Calculated properties

We ran MACE-MPA-0 (machine-learned potential) on SnGeCO (P3m1) and found that its energy of formation is 0.05 eV/atom.

When ZrSiGe2 (No. 156) is calculated with PET-OMAD-S (machine-learned potential), the energy of formation is 0.24 eV/atom.

When Sb2V4O11 (C2/m) is calculated with PBE+U, the energy of formation is -2.20 eV/atom.

When a sheet of WPt2S6 is calculated with MACE-MPA-0 (machine-learned potential), the energy of formation is -0.19 eV/atom.

We ran MACE-MPA-0 (machine-learned potential) on Sc3YAl2N6 (scandium yttrium aluminum nitride) (No. 12) and found that its energy of formation is -1.52 eV/atom.

When In4Ga2PAs5 (No. 5) is calculated with PBEsol, the energy of formation is -0.22 eV/atom.

When ZrPt2NiGe4 (zirconium platinum nickel germanide) (No. 6) is calculated with SevenNet-l3i5 (machine-learned potential), the energy of formation is -0.52 eV/atom.

We ran PET-OMAD-S+D3(BJ) (machine-learned potential) on ordered Ge1.5Sn1.5N4 (No. 174) and found that its energy of formation is -0.04 eV/atom.

We ran PBEsol on orthorhombic dinickel silicide and found that its energy of formation is -0.62 eV/atom. In experiments on it, the formation enthalpy is -33.6 kcal/mol (δ, orthorhombic).

We ran r2SCAN on příbramite (copper antimony diselenide) (No. 62) (remark: doubtful: it includes the strain energy of another functional's geometry) and found that its energy of formation is -0.25 eV/atom. As measured, it has a formation enthalpy of -98.4 kJ/mol (at 298 K, by electromotive force measurements).

We ran AM05 on In3P2As (No. 21) (remark: doubtful: it includes the strain energy of another functional's geometry) and found that its energy of formation is -0.22 eV/atom.

When Ge2ZrTiO8 (Pmm2) is calculated with PBEsol, the energy of formation is -2.33 eV/atom.

We ran PBE+D3(BJ) on ZrSe2 (Fm-3m) and found that its energy of formation is -1.04 eV/atom.

When LaYGa2O6 (lanthanum yttrium gallium oxide) (No. 155) is calculated with PBEsol (remark: doubtful: it includes the strain energy of another functional's geometry), the energy of formation is -2.74 eV/atom.

We ran r2SCAN on NaCa2V3O10 (sodium calcium vanadium oxide) (No. 123) and found that its energy of formation is -2.70 eV/atom.

When Ga3B3N5Sb (P3m1) is calculated with rev-vdW-DF2, the energy of formation is 0.34 eV/atom.